DFT results

| Formula | Symmetry | System | Functional | Remark | Result | experiment |
|---|---|---|---|---|---|---|
| Ba2SrZn | No. 123 | - | r2SCAN | - | lattice parameter along the a axis 4.186 Å; cell length c 10.74 Å | - |
| V3Ru | Fm-3m | (110) surface, 10.4 Å film | r2SCAN+SOC | - | E_vac − E_F 4.69 eV | - |
| Co3Pt2Ni3 | No. 115 | Pt_Ni^0 center (next to 4 Co, 4 Ni and 4 Pt), pure-element reservoirs, 32-atom supercell | r2SCAN | - | formation enthalpy -0.04 eV | - |
| SrAuAg2 | No. 160 | Pd_Ag center (10-fold site), 1 out of 16 | r2SCAN-L | - | D(E) averaged from about 0.4 eV below to about 0.4 eV above E_F 0.329 states/eV per atom | - |
| HfTi5Ga6 | Immm | neutral Hf-on-Ga antisite (next to 4 Ga, 2 Hf and 6 Ti), 36-atom cell | PBEsol | - | D(E) averaged from about 0.4 eV below to about 0.4 eV above E_F 0.768 states/eV per atom | - |
| Mg3RhAg2 | - | (101) film, about 9 Å thick (on the ordered crystal's own axes), with Au for the outermost Ag | PBEsol+DMFT | - | long-time d-shell moment in the paramagnet (maximum over sites) 0.055 Bohr magnetons; largest instantaneous d-shell magnetic moment 0.944 Bohr magnetons; quasiparticle mass renormalization 1.040 | - |
| FeW7B4 | No. 38 | widely separated impurity pair | HSE06 | doubtful: it includes the strain energy of another functional's geometry | binding energy E_b of the defect pair (negative for attraction) 0.254 eV | - |
| (100) BaAg2AlSe4 surface | No. 23 | 10.4 Å thick film | PET-MAD-S 1.6 (machine-learned potential) | doubtful: a label or description may not fit the structure that was computed | surface energy 0.41 J m-2 | - |
| Y2MnSnO6 | No. 146 | Bi_Y center (site 2 of 2), 1 out of 8 | PBEsol+DMFT | - | long-time d-shell moment in the paramagnet (maximum over sites) 4.828 Bohr magnetons; largest instantaneous d-shell magnetic moment 4.845 Bohr magnetons | - |
| K2BaCd2Te4 | No. 12 | - | SevenNet-0 (machine-learned potential) | - | formation enthalpy -1.02 eV/atom | - |
| In3GaAl2P3Sb2As | R3 | - | AM05 | doubtful: it includes the strain energy of another functional's geometry | mixing energy relative to In4Al2P3Sb2As and Ga4Al2P3Sb2As in the R3 structure 37.53 meV atom⁻¹ | - |
| zinc-blende aluminum nitride | - | - | HSE06 | - | average volume per atom 10.4 Å³ per atom | AlN (P63mc): volume = 10.43 Å³/atom (diffraction) |